crystal, symmetry, system, experiment, theory, remark, result
C20H8N2S4, "P21, no. 4", at 3 GPa, -, HSE12, -, "theoretical direct gap E_g,dir 2.464 eV"
C8H7NO2, "P21, no. 4", at 0.5 GPa, -, HSE06+D3(BJ), -, "theoretical direct gap E_g,dir 3.595 eV"
CaAl2S4, "I422, no. 97", -0.8% uniaxial strain along [100], "CaAl2S4 (Fddd): optical gap = 4.83 eV (at 13 K, by optical absorption, on a single crystal)", HSEsol, -, "theoretical direct gap E_g,dir 4.646 eV"
YSbSe3, "Cc, no. 9", on the lattice of BiSbSe3, -, PBEsol, -, "theoretical direct gap E_g,dir 0.751 eV"
ordered Cd0.75Zn0.25S0.5Te0.5, "R3m, no. 160", -1% biaxial strain in the (0001) plane, -, r2SCAN, -, "theoretical direct gap E_g,dir 0.491 eV"
orthorhombic CaZrO3, -, at 4 GPa, -, evGW0@r2SCAN, -, "theoretical direct gap E_g,dir 6.140 eV"
Ta2SnO6, "C2/m, no. 12", -2.4% biaxial strain in the (001) plane, -, HSE06, -, "theoretical direct gap E_g,dir 3.719 eV"
ordered Sn0.25Ge0.75Se0.75Te0.25, "Amm2, no. 38", +1% biaxial strain in the (100) plane, -, mBJ, -, "theoretical direct gap E_g,dir 0.605 eV"
NaZnI3, "C2/m, no. 12", -, -, LDA, -, "theoretical direct gap E_g,dir 2.313 eV"
AlB3N3P, "P-6m2, no. 187", -, -, r2SCAN-L, -, "theoretical direct gap E_g,dir 0.363 eV"
K3SbO4, "P-43n, no. 218", on the lattice of Ag3SbO4, -, HSE06, -, "theoretical direct gap E_g,dir 5.088 eV"
3R-InSe, -, +1.2% biaxial strain in the (10-10) plane, "unstrained InSe (rhombohedral, R3m): smallest direct gap = 1.35 eV", HSE06+D3, -, "theoretical direct gap E_g,dir 1.232 eV; strain energy 1.150 meV atom⁻¹; avg. in-plane stress (+ = tension) 0.522 GPa"
Be4ZnTe5, "I-4m2, no. 119", -, -, HSE06, -, "theoretical direct gap E_g,dir 2.615 eV; m_h* (harmonic average over directions) 0.303 m0"
Y2S2Te, "I4/mmm, no. 139", on the lattice of Bi2S2Te, -, r2SCAN, -, "theoretical direct gap E_g,dir 0.991 eV"
AlSBr, "P3m1, no. 156", -, -, evGW0@PBEsol, -, "theoretical direct gap E_g,dir 4.760 eV"
AgRbK2Cl4, P2/m, -, -, WC, -, "theoretical direct gap E_g,dir 3.120 eV"
HgCl2, "Pnma, no. 62", "+4.5% biaxial strain in the (100) plane, other dimensions held", "unstrained HgCl2 (Pnma): optical gap = 4.45 eV (300 K, optical absorption edge)", r2SCAN+D3(BJ), -, "theoretical direct gap E_g,dir 3.300 eV"
NaNbS2, "P-6m2, no. 187", -3% biaxial strain in the (0001) plane, -, HSE06, -, "theoretical direct gap E_g,dir 2.151 eV; m_h* (harmonic average over directions) 0.520 m0; strain energy 22.83 meV atom⁻¹; avg. in-plane stress (+ = tension) -7.173 GPa"
ordered In0.75Al0.25Sb, "Amm2, no. 38", -, -, PBEsol, doubtful: the gap is so narrow that the bands may be crossed or inverted, "theoretical direct gap E_g,dir 0.022 eV"
Pb4CdS2Se3, "R-3m, no. 166", on the lattice of Pb4MgS2Se3, -, AM05+U, -, "theoretical direct gap E_g,dir 0.367 eV"
α-cristobalite GeO2, "P41212, no. 92", -0.8% uniaxial strain along [110], "unstrained GeO2 (rutile, P42/mnm): band gap = 4.68 eV", LDA, -, "theoretical direct gap E_g,dir 3.638 eV"
ordered Sr0.5Ca0.5HfO3, "I-42m, no. 121", -, -, PBEsol, -, "theoretical direct gap E_g,dir 4.186 eV"
MgAuF5, P-1, -, -, r2SCAN, -, "theoretical direct gap E_g,dir 2.653 eV"
CsPdC2N2Br, "I4/mmm, no. 139", -, -, PBEsol, -, "theoretical direct gap E_g,dir 1.134 eV"
AgCd2GaSe4, "Cm, no. 8", +2% biaxial strain in the (010) plane, "unstrained AgCd2GaSe4 (Pmn21): band gap = 1.7 eV (293 K, optical absorption edge)", r2SCANh, -, "theoretical direct gap E_g,dir 0.538 eV"
CaC2, "I4/mmm, no. 139", -, -, WC, -, "theoretical direct gap E_g,dir 2.204 eV"
GeI3, "R-3, no. 148", -1.5% biaxial strain in the (10-10) plane, -, evGW0@r2SCAN, -, "theoretical direct gap E_g,dir 4.235 eV"
CsSbCl6, "R-3m, no. 166", -, -, HSE06, -, "theoretical direct gap E_g,dir 3.296 eV"
Ge6Se5Te, "C2/m, no. 12", +1.5% uniaxial strain along [100], -, LDA, doubtful: the gap is so narrow that the bands may be crossed or inverted, "theoretical direct gap E_g,dir 0.094 eV"
Sn2HgZnS4, R3m, -, -, HSE06, -, "theoretical direct gap E_g,dir 1.452 eV"
C4H8I4Sn, "P-421c, no. 114", at 4.5 GPa, -, DD-RSH-CAM, -, "theoretical direct gap E_g,dir 4.947 eV"
C51H33Cl3O4S4, "P1, no. 1", at 2 GPa, -, DD-RSH-CAM, -, "theoretical direct gap E_g,dir 4.663 eV"